Computed values

Crystal; Symmetry; System; Method; Remark; Result; expt.
orthorhombic Fe5Ni(010) slab; Cmmm, No. 65; 18.1 Å thick layer; DFT-PBE; -; surface energy 2.45 J/m²; -
tetragonal BaLaAlO4; I4mm, No. 107; neutral Al monovacancy, cell size N_atoms = 35; DFT-PBE; -; "net spin moment of the cell 3 μB; largest spin moment on one atom 0.487 μB"; -
monoclinic SnSSe; P2/m, No. 10; -; PBE+D3(BJ); -; "calculated widest gap near the Fermi level 0.754 eV; calculated gap between filled and empty levels 0.754 eV"; SnSSe (alloy, P-3m1): band gap = 1.59 eV (nanostructure, diffuse reflectance)
monoclinic FeAs4(001) slab; C2/c, No. 15; 14.8 Å thick layer; DFT-PBE; doubtful; work function 4.84 eV; -
orthorhombic TaVN2(100) slab; Imm2, No. 44; 5.7 Å thick layer; DFT (r2SCAN); -; density of states within about 0.2 eV of the Fermi level 0.736 states/eV per atom; -
Mg2Sb2Se3S3; -; sheet; DFT (r2SCAN); doubtful; ionization potential 6.22 eV; -
orthorhombic Ti2NiSn(100) slab; Ama2, No. 40; 4.6 Å thick layer; PW91; doubtful: it includes the strain energy of another functional's geometry; surface energy 1.36 J/m²; -
monoclinic EuPtAlGa2; C2, No. 5; -; MACE-MPA-0 (machine-learned potential); -; energy of mixing from EuPtGa3 and EuPtAl3 in the I4mm structure -24.36 meV/atom; -
monoclinic Nb2V2CN3(010) slab; Cm, No. 8; 4.6 Å thick layer; DFT-PBE; -; density of states within about 0.2 eV of the Fermi level 0.627 states/eV per atom; -
tetragonal CuTlSe2(110) slab; I-42d, No. 122; 4.1 Å thick layer; PBE+D3(BJ); doubtful: it includes the strain energy of another functional's geometry; surface energy 0.43 J/m²; -
HfSnS4; -; (110)-cut slab, approx. thickness: 8 Å, orientation: {100} (parent cubic basis), substitution: Se for outermost S; HSE06@PBE; -; calculated band gap 1.64 eV; -
Pt4SeS7; -; Br substituting for S (site 1 of 3) in a sheet, 1 out of 21; LAK; -; largest spin moment on one atom 0.122 μB; -
monoclinic FePS3; C2/m, No. 12; two-dimensional crystal, 1 monolayer; DFT-PBE; -; largest spin moment on one atom 3.253 μB; -
monoclinic Mn2AlAs; P2_1, No. 4; -; DFT-PBE; -; "density of states within about 0.2 eV of the Fermi level 0.573 states/eV per atom; spin polarisation near the Fermi level -25.61 %; largest spin moment on one atom 2.146 μB"; -
monoclinic Ni3CuAuAg3Sn4; P2/m, No. 10; -; DFT-PBE; -; "density 9.510 g/cm³; mean distance to the nearest neighbour 2.642 Å; lattice constant a 6.425 Å; lattice constant b 4.128 Å; lattice constant c 8.349 Å; β of the conventional cell 103.1 °"; -
hexagonal HfN; P6_3/mmc, No. 194; neutral O interstitial, 36-site supercell, μ_Hf at the Hf-rich limit; DFT-PBEsol; -; defect formation energy -0.62 eV; -